Computed values

La<sub>5</sub>Sc<sub>3</sub>Ti<sub>3</sub>O<sub>18</sub> [P-1, No. 2], (110) slab / r2SCAN / E<sub>surf</sub> 1.28 J/m2
MnSnTe2 [R-3m] / r²SCAN+rVV10 / maximum atomic magnetic moment μ<sub>max</sub> 4.45 μB / J<sub>s</sub> 0.00 T / Fermi-level spin polarization magnitude 0.00 % / energetic preference for ferromagnetism over the lowest-lying alternative ordering -20.8 meV per magnetic atom
W2Se3S [Cm], (010) surface / r2SCAN / E<sub>surf</sub> 1.28 J/m2
OsInGa2 [P42/mnm] / r²SCAN+rVV10 / magnetic moment per atom 0.00 μB per atom
Hf<sub>4</sub>TaN<sub>5</sub> [I4/m, No. 87], (310) slab / r2SCAN / E<sub>surf</sub> 1.58 J/m2
B2 PdBe [Pm-3m, No. 221] / r²SCAN with the RPA's correction / RPA-corrected average energy of a set of vacancies 0.93 eV
ScWC<sub>2</sub> [R-3m, No. 166], (10-14) slab / r2SCAN / E<sub>surf</sub> 1.33 J/m2
rhombohedral perovskite rubidium germanium iodide / G₀W₀@r²SCAN (with r²SCAN's spin-orbit coupling added) / computed direct bandgap E<sub>g</sub>,dir (G0W0 with SOC) 1.18 eV / computed minimum direct gap minus fundamental gap from G0W0 with spin-orbit coupling 0.02 eV
monoclinic thallium indium disulfide, carriers: holes / HSE06 with spin-orbit coupling where it matters, at 300 K / valence-band DOS effective mass m<sub>d</sub>* from HSE06 0.47 m_0
germanium disulfide (GeS<sub>2</sub>) [P2<sub>1</sub>/m, No. 11] / r²SCAN+rVV10 / E<sub>form</sub> -0.34 eV/atom; vs observed: GeS2 (P21/c): formation enthalpy = -125 kJ/mol, or -0.431 eV per atom (at 298 K, by fluorine bomb calorimetry)
ilmenite-type LiNbO3 [R-3] / the study of doping limits (r²SCAN, against HSE06's band edges) / upper limit of the Fermi level under n-type doping, measured down from the CBM 0.84 eV / lowest Fermi level attainable by p-type doping, referenced to the VBM 2.41 eV
Ce7BiO16 [Fm-3m] / r2SCAN / V/N 13.4 A^3/atom